First-principles data

crystal & space group & functional & volume [Å³/atom] & experiment \\
\hline
tetragonal Pd$_2$AgH$_2$ & I4/mmm, #139 & r2SCAN meta-GGA & 11 & - \\
BaIr2Zn2 & I4/mmm & r2SCAN meta-GGA & 20 & - \\
monoclinic Ti$_2$BeSi$_2$ & C2/m, #12 & r2SCAN meta-GGA & 13 & - \\
hexagonal Ti$_2$CSb & P6$_3$/mmc, #194 & r2SCAN meta-GGA & 15 & - \\
hexagonal RbLa$_2$Se$_3$ & P6$_3$/mmc, #194 & r2SCAN meta-GGA & 32 & - \\
cubic ZrCu$_2$Cd & Fm$\bar{3}$m, #225 & r2SCAN meta-GGA & 16 & - \\
CaAl2O4 & P21/m & r2SCAN meta-GGA & 10 & CaAl2O4 (P21/c): volume = 12.73 Å³/atom (diffraction) \\
orthorhombic Y$_4$CdS$_2$ & Cmcm, #63 & r2SCAN meta-GGA & 25 & - \\
trigonal Tm$_3$N$_2$ & P$\bar{3}$m1, #164 & r2SCAN+D4 & 17 & - \\
triclinic LiLaW$_2$O$_8$ (lithium lanthanum tungstate) & P$\bar{1}$, #2 & r2SCAN meta-GGA & 13 & - \\
rhombohedral Ag$_3$BiTe$_4$ & R3m, #160 & r2SCAN+rVV10 & 31 & - \\
orthorhombic Fe$_4$Pd & Fmmm, #69 & r2SCAN meta-GGA & 13 & - \\